Computed values

(10-10)-oriented MgZn2-type BaMg2 surface, slab thickness = 5.6 Å by PET-MAD-S 1.6 (machine-learned potential) => surface energy per unit area 0.47 J/m2
Ti2HfCN2 in C2 by r²SCAN => volume per atom 10.5 A^3/atom
TiTaC2 in R-3m, neutral interstitial N (N_i), relative to the pure elements, supercell of 28 atoms by MACE-MPA-0 (machine-learned potential) => energy of formation 2.80 eV
Ni3S4 in I4_1/amd, substitutional Mg impurity at the Ni site (Mg_Ni) (6-fold site), 1 out of 12 by GGA-PBEsol => ΔE_sub -0.43 eV
(001)-oriented CrB-type NiB surface, slab thickness = 6.0 Å by GGA-PBE => ⟨dNN⟩ 1.930 Å, film thickness measured between the outermost atomic centers 4.352 Å, min. internuclear distance 1.783 Å
VMoB4 in Pmmm, Ti substituting for V, 1 in 4 by r²SCAN+SOC => ΔE_sub -1.25 eV
Sb2SSeTe in R3m, atomically thin sheet, 2L by HSE06@PBE (remark: doubtful) => EA 4.28 eV
LuBiV2O8 in I-4 by r²SCAN (remark: doubtful) => CBM effective mass 2.55 m_0
ZrTiSn2S8 in C2/m, neutral Sn interstitial (Sn_i), relative to the pure elements, supercell of 24 atoms by GGA-PBEsol => energy of formation -0.84 eV
HgZnF4, (100) film, about 10 Å thick ({110} on the underlying tetragonal axes), with Cl for the outermost F by HSE06@PBE => ionization potential (IP) 7.93 eV
GaAlPAs in R3m, neutral P interstitial (P_i), cell size N_atoms = 28 by r²SCAN => greatest distance moved by any host atom 0.919 Å
tetragonal BaFe2As2 in I4/mmm by GGA-PBE (remark: doubtful) => density of states N(E) averaged over approximately EF ± 0.2 eV 0.644 states/eV per atom
BaZrS3 in P3m1, (11-20) surface, 8.9 Å film by WC => calculated band gap Eg 1.62 eV; vs expt.: bulk BaZrS3 (distorted perovskite, Pnma): band gap 1.85 eV (ceramic, optical measurement)
Ba2LaNbO6 in C2/m, neutral antisite Nb on the La sublattice (Nb_La), relative to the pure elements, supercell of 40 atoms by GGA-PBEsol => energy of formation 2.82 eV
MoSeTe in P63mc, sheet, 2 layers by vdW-DF-C09 (remark: doubtful) => ionization potential (IP) 4.16 eV
(0001)-oriented α-quartz SiO2 surface, slab thickness = 5.5 Å by GGA-PBEsol => surface energy per unit area 2.37 J/m2; vs expt.: SiO2 (quartz, P3121): mean surface energy 0.78 J/m² (powder)
C, substitutional Li (Li_C) in a sheet, with 3.12% lithium by r²SCAN => net spin magnetisation per cell 3 μB, largest on-site spin moment 0.315 μB
MnFeCo in P3m1 by MEAM (force field) => volume per atom 11.7 A^3/atom
Zn2SSe in R3m, (11-20) surface, 7.8 Å film by PET-OMAD-S (machine-learned potential) => surface energy per unit area 0.42 J/m2
BP in P-6m2, neutral P vacancy defect (Vac_P) (site 1 of 2), cell size N_atoms = 36 by rev-vdW-DF2 => mean outward relaxation of the nearest neighbours around the defect -0.053 Å, greatest distance moved by any host atom 0.053 Å
YMoSe3 in P3m1, atomically thin sheet, thickness 1 layer by DFT-LDA => E_f -0.70 eV atom⁻¹
(100)-oriented monoclinic GaAlO3 surface, slab thickness = 17.5 Å by GGA-PBE (remark: doubtful: it includes the strain energy of another functional's geometry) => surface energy per unit area 0.58 J/m2
InAlNSb in P3m1, (11-20) surface, 5.8 Å film by GGA-PBEsol => vacuum work function 4.77 eV
NaBiO2 in C2/c by GGA-PBE => volume per atom 16.1 A^3/atom; vs expt.: volume 15.60 Å³/atom (diffraction)